Crystal & Symmetry & Case & experiment & Functional & Calculated band-gap energy [eV] \\
\hline
SnGe2O6 & C2/c & (001) surface, 8.0 Å film & - & LAK & 1.64 \\
NaLaHf₂O₆ & I4̄2m, No. 121 & - & - & HSE03 & 5.39 \\
Si₃GeSn₂(010) slab & Imm2, No. 44 & H-passivated thin film, t = 8.3 Å & - & r2SCAN & 0.88 \\
NbC(101̄0) slab & P6₃/mmc, No. 194 & 12.8 Å thick & bulk NbC (phase not stated): band gap 0 eV (a metal, no gap) & LDA & 0.00 \\
Al3P2As & Imm2 & (010) surface, 17.6 Å film & - & HSE06@PBE & 1.64 \\
MnP-type NiSi(001) slab & Pnma, No. 62 & 5.6 Å thick & bulk NiSi (Pnma): band gap 0 eV (a metal, no gap) & PBEsol & 0.00 \\
ordered In₀.₅Ga₀.₅P₀.₅Sb₀.₅ & P3m1, No. 156 & - & - & r2SCAN & 0.00 \\
Mg3Au & - & (0001) film, about 13 Å thick, with Ag for the outermost Mg & - & PBEsol & 0.00 \\
ordered Mg₀.₅Zn₀.₅Cl₂ & P2/m, No. 10 & ultrathin sheet, 1-layer-thick film & - & HSE06@PBE & 6.06 \\
Bi₂Sb₄Te₉ & Cm, No. 8 & ultrathin sheet, 1-layer-thick film & - & LDA & 0.73 \\
PbSnSe₂(112̄0) slab & R3̄m, No. 166 & 4.3 Å thick & - & PBE & 1.24 \\
HfZrTiGeO₈ & Pmmm, No. 47 & - & - & HSE03 & 2.80 \\
α-Mg(0001) slab & - & 5.2 Å thick & bulk Mg (P63/mmc): band gap 0 eV (a metal, no gap) & PBE+D3(BJ) & 0.00 \\
ordered PtGe₀.₅Si₀.₅(100) slab & Pmma, No. 51 & 7.3 Å thick & - & PBE & 0.00 \\
ZrO2 & P42/nmc & (100) surface, 7.2 Å film & bulk ZrO2 (tetragonal, P42/nmc): band gap 5.8 eV & HSE06@PBE & 5.32 \\
CuInO₂(112̄0) slab & P3m1, No. 156 & 8.6 Å thick & - & revPBE & 0.00 \\
zincblende Si₀.₅Ge₀.₅(110) slab & - & H-passivated thin film, t = 3.9 Å & Si0.5Ge0.5 (alloy, amorphous): optical gap 1.45 eV (film, hydrogenated a-Si,Ge:H, about 50 at.% Ge, glow discharge, Tauc plot) & HSE06@PBE & 2.86 \\
AlTaN₂O(010) slab & Cc, No. 9 & 6.1 Å thick & - & B3LYP & 2.59 \\
Ti3ZrO8 & P-42m & - & - & HSE06 & 4.07 \\
Bi₄PO₄Cl(010) slab & C2/m, No. 12 & 3.8 Å thick & - & PBE & 1.01 \\
Cu₅Zn₂(001) slab & C2/m, No. 12 & 5.8 Å thick & - & PBEsol & 0.00 \\
V₂Cl & C222, No. 21 & - & - & PBE & 0.00 \\
ordered Sn₀.₅Si₀.₂₅Ge₀.₂₅O₂ & Pmmm, No. 47 & - & - & HSE06@PBE & 2.98 \\
GeSe2 & Fdd2 & (010) surface, 9.8 Å film & bulk GeSe2 (P21/c): band gap 2.74 eV (at an unstated temperature) & TPSS & 1.21 \\
Y₄AsPSe₃ & P6̄m2, No. 187 & - & - & r2SCAN & 0.00 \\
wurtzite ZnO & P63mc & (10-10) surface, 11.2 Å film & bulk ZnO (P63mc): band gap 3.37 eV (300 K) & HSE06@PBE & 2.57 \\
HfZrCl8 & P2 & - & - & LDA & 3.48 \\
Mg₃Cu₅ & C222, No. 21 & - & - & r2SCAN & 0.00 \\
InI3O9 & P63 & - & - & LDA & 3.09 \\
BaLaGaO4 & I4mm & (100) surface, 6.0 Å film & - & optB88-vdW & 1.11 \\
TaMoSe₄ & Pmmn, No. 59 & ultrathin sheet, 2-layer & - & r2SCAN+rVV10 & 0.00 \\
zincblende GaAs(110) slab & F4̄3m, No. 216 & 16.0 Å thick & bulk GaAs (cubic, F-43m): band gap 1.42 eV (direct) & SCAN & 1.09 \\